First-principles data

[GW (G0W0@PBE)] gallium aluminum nitride GaAl5N6 (R3, #146): calculated minimum direct band gap = 5.141 eV
[MACE-MPA-0 (machine-learned potential)] intermetallic Li4CoZnIn2 (R3m, #160): heat of formation = -0.15 eV per atom
[DFT-PBEsol] sodium silver sulfide Na3AgS2 (Ibam, #72), -0.5% biaxial strain in the (001) plane: frequency of the lowest Γ-point optical mode (negative values denote imaginary frequencies) = 21.30 cm^-1, mean clamped-ion dielectric constant = 4.183, zero-frequency electronic refractive index (directional average) = 2.045
[DFT-PBEsol] Sn2HfGeO8 (Pmmm, #47) (remark: without LO-TO splitting): highest-frequency Γ mode without LO–TO splitting = 821 cm^-1
[MS2] NbWS2Se2, sheet (remark: doubtful: it includes the strain energy of another functional's geometry): heat of formation = -0.84 eV per atom
[optB88-vdW] intermetallic RbYAl8 (C2/m, #12), +1.5% biaxial strain in the (010) plane, other dimensions held (remark: doubtful): density of states N(E) averaged over approximately EF ± 0.2 eV = 0.269 states/eV per atom
[CHGNet 0.3.0 (machine-learned potential)] ordered In0.5Ga0.5P (P3m1, #156), +2% uniaxial strain along [0001], other dimensions held: strain-induced change in total energy = 2.707 meV atom⁻¹, longitudinal stress in uniaxial tension (+) or compression (−) = 1.786 GPa
[rev-vdW-DF2] TiMo4Te6Se4 (P3m1): calculated band gap = 0.00 eV
[GW (G0W0@PBE)] cubic WO3, -0.75% biaxial strain in the (110) plane: calculated band gap = 0.91 eV [experiment: unstrained WO3 (monoclinic, P21/c): band gap 2.8 eV]
[DFT-PBEsol] GeSi2O6 (C2, #5), -0.8% biaxial strain in the (001) plane: lattice parameter along the a axis = 8.596 angstrom, b-axis lattice constant = 4.892 angstrom, lattice constant c = 5.526 angstrom, density = 3.212 g/cc, nearest-neighbor distance averaged over all atoms = 1.639 angstrom, min. Ge–1NN distance = 1.739 angstrom
[DFT-PBE] Al3PAsSb (Cm, #8): V/N = 24.5 A^3/atom
[r2SCAN+D3(BJ)] Te (P3_221, #154): V/N = 37.4 A^3/atom
[PBE+D3(BJ)] ordered MoS0.5SeTe0.5 (P3m1, #156): hole effective mass (harmonic mean over directions) = 1.000 m_0
[optB88-vdW] AlB2-type NbB2, +2.4% biaxial strain in the (0001) plane (remark: without LO-TO splitting): highest-frequency Γ mode without LO–TO splitting = 674 cm^-1
[DFT-PBEsol] zinc manganese oxide ZnMn3O7 (R-3, #148), +2% biaxial strain in the (0001) plane (remark: doubtful): CBM effective mass = 4.47 m_0
[DFT-r2SCAN] AlIn5P4As2 (Cm, #8): heat of formation = -0.43 eV per atom
[DFT-PBEsol] rock-salt LaAs, +0.5% uniaxial strain along [111]: V/N = 28.6 A^3/atom [experiment: unstrained LaAs (Fm-3m): volume 29.09 Å³/atom (diffraction)]
[PBE+D3(BJ)] W4Se5Te3 (P3m1) (remark: doubtful): CBM effective mass = 0.44 m_0
[HSE06@PBE] zirconium chloride ZrCl4 (P2/c, #13), -0.75% biaxial strain in the (010) plane: calculated minimum direct band gap = 5.204 eV
[AM05] L12 Ni3Ga: heat of formation = -0.34 eV per atom
[DFT-PBE] Cu2InAlO4 (C2/m), +1.6% uniaxial strain along [010]: CBM effective mass = 0.54 m_0
[PW91] YAlN2 (P4/mmm): elastic stiffness c33 = 339.4 GPa, elastic stiffness c44 = 146.7 GPa
[DFT-r2SCAN] ordered In0.2Al0.8 (R-3m, #166): density of states N(E) averaged over approximately EF ± 0.2 eV = 0.409 states/eV per atom
[DFT-PBEsol] iridium palladium silicide IrPdSi2 (Pmm2, #25) (remark: without LO-TO splitting): highest-frequency Γ mode without LO–TO splitting = 372 cm^-1
[DFT-PBEsol] lithium iron tin germanide LiFe6SnGe3 (R3m, #160), -1.6% biaxial strain in the (0001) plane: V/N = 12.8 A^3/atom
[DFT-HSE06] LiAlBr4, sheet: conduction band minimum below the vacuum level = 3.32 eV
[DFT-PBEsol] beta-Ge3N4, +1% biaxial strain in the (0001) plane: V/N = 12.6 A^3/atom
[Buckingham (force field)] bronze-phase TiO2, +0.75% uniaxial strain along [010]: V/N = 12.0 A^3/atom [experiment: unstrained TiO2 (P42/mnm): volume 10.39 Å³/atom (diffraction)]
[GFN1-xTB (tight binding)] ordered BeSe0.75S0.25 (P-43m, #215), -1% biaxial strain in the (111) plane: V/N = 16.1 A^3/atom
[rev-vdW-DF2] iron zinc telluride FeZnTe2 (P-4m2, #115), +3.6% biaxial strain in the (001) plane: maximum atom-resolved spin moment = 2.796 μB, strain-induced change in total energy = 8.330 meV atom⁻¹, average in-plane normal stress (+ tensile, − compressive) = 1.457 GPa
[rVV10] YNbO4 (P-4m2): hole effective mass (harmonic mean over directions) = 1.403 m_0
[PBE+D3(BJ)] WMoS2Se2 (P3m1), -1.2% biaxial strain in the (0001) plane: strain-induced change in total energy = 4.402 meV atom⁻¹, average in-plane normal stress (+ tensile, − compressive) = -3.234 GPa